- HfAu2 in I4/mmm: rev-vdW-DF2 lattice parameter along the a axis 3.549 Å, unit-cell parameter c 8.725 Å; vs lab value: a = 3.52 Å (MoSi2 type)
- Zn2Mo3O8 in P63mc: r²SCANh lattice parameter along the a axis 5.744 Å, unit-cell parameter c 9.912 Å; vs lab value: a = 5.776 Å (synchrotron powder diffraction)
- Tl$_{3}$VS$_{4}$ in I-43m: optB86b-vdW lattice parameter along the a axis 7.523 Å; vs lab value: a = 7.504 Å (diffraction)
- δ-AlO(OH) in Pmn2$_{1}$: SCAN lattice parameter along the a axis 2.827 Å, lattice parameter b 4.212 Å, unit-cell parameter c 4.702 Å; vs lab value: a = 2.83 Å (single crystal, 295 K, single-crystal X-ray diffraction, on the paper's own axes)
- LuIr2 in Fd-3m: vdW-DF-cx lattice parameter along the a axis 7.439 Å; vs lab value: a = 7.453 Å (diffraction)
- Ru2VSi in Fm-3m: r²SCANh lattice parameter along the a axis 5.890 Å
- ZnIn$_{2}$Te$_{4}$ in I-4: r2SCAN lattice parameter along the a axis 6.210 Å, unit-cell parameter c 12.465 Å; vs lab value: a = 6.122, c = 12.24 Å (defect chalcopyrite, 298 K)
- MnGeAs$_{2}$ in I-42d: revTPSS lattice parameter along the a axis 5.786 Å, unit-cell parameter c 10.980 Å
- LaRu4Sb12 in Im-3: BEEF-vdW lattice parameter along the a axis 9.452 Å; vs lab value: a = 9.27 Å (filled skutterudite)
- β-FeB in Pnma: PBE lattice parameter along the a axis 5.409 Å; vs lab value: a = 5.493 Å (polycrystal, XRD, on the paper's own axes)
- klockmannite CuSe in P63/mmc: vdW-DF-cx lattice parameter along the a axis 3.985 Å, unit-cell parameter c 17.244 Å; vs lab value: a = 3.939, c = 17.25 Å (klockmannite (covellite type))
- ReB$_{4}$ in P6$_{3}$/mmc: vdW-DF2 lattice parameter along the a axis 2.979 Å, unit-cell parameter c 10.923 Å; vs lab value: a = 2.93, c = 10.815 Å (hexagonal, puckered boron layers linked by B2 dumbbells, 300 K, synchrotron powder XRD)
- SbO$_{2}$ in Pna2$_{1}$: r2SCAN lattice parameter along the a axis 5.465 Å, lattice parameter b 4.844 Å, unit-cell parameter c 11.861 Å; vs lab value: a = 5.444, b = 4.809, c = 11.769 Å (cervantite (orthorhombic), 300 K, powder XRD full-profile refinement, on the paper's own axes)
- Cr$_{2}$O$_{3}$ in R-3c: rVV10 lattice parameter along the a axis 4.968 Å, unit-cell parameter c 13.851 Å; vs lab value: a = 4.961 Å (corundum, 298 K)
- C15 ScIr$_{2}$ in Fd-3m: r²SCAN0 lattice parameter along the a axis 7.317 Å; vs lab value: a = 7.348 Å (C15)
- Tl4PbTe3 in I4/mcm: PBE+D3 lattice parameter along the a axis 8.833 Å, unit-cell parameter c 13.129 Å; vs lab value: a = 8.84, c = 13.06 Å (tetragonal)
- parawollastonite-type CdSiO$_{3}$: MS2 lattice parameter along the a axis 6.981 Å, lattice parameter b 7.274 Å, unit-cell parameter c 15.061 Å, lattice parameter β 94.96 deg; vs lab value: a = 6.946, b = 7.256, c = 15.07 Å (on the paper's own axes)
- NaAsS2 in P21/c: BLYP (remark: it relaxed far from the starting structure) lattice parameter along the a axis 6.156 Å, lattice parameter b 12.035 Å, unit-cell parameter c 5.805 Å, lattice parameter β 87.61 deg
- Pb$_{3}$(B$_{3}$O$_{7}$)(NO$_{3}$) in Pnma: B3LYP lattice parameter along the a axis 10.698 Å, lattice parameter b 8.177 Å, unit-cell parameter c 11.406 Å; vs lab value: a = 10.348, b = 7.891, c = 11.212 Å (293 K, diffraction, on the paper's own axes)
- KBaB$_{5}$O$_{9}$ in P2$_{1}$/c: AM05 lattice parameter along the a axis 6.699 Å, lattice parameter b 14.599 Å, unit-cell parameter c 8.612 Å, lattice parameter β 104.47 deg
- Tl$_{3}$PS$_{4}$ in Pnma: r²SCAN+D3 lattice parameter along the a axis 8.785 Å, lattice parameter b 10.787 Å, unit-cell parameter c 9.013 Å; vs lab value: a = 8.733, b = 10.849, c = 8.959 Å (diffraction, on the paper's own axes)
- K2Si2O5 in Cc: r2SCAN lattice parameter along the a axis 16.445 Å, lattice parameter b 11.258 Å, unit-cell parameter c 9.958 Å, lattice parameter β 116.19 deg
- P$_{2}$Se$_{5}$ in P2$_{1}$/c: BEEF-vdW lattice parameter along the a axis 7.287 Å, lattice parameter b 22.242 Å, unit-cell parameter c 6.286 Å, lattice parameter β 114.71 deg
- Cu3Au-type HfRh$_{3}$: revTPSS lattice parameter along the a axis 3.895 Å; vs lab value: a = 3.911 Å (Cu3Au type)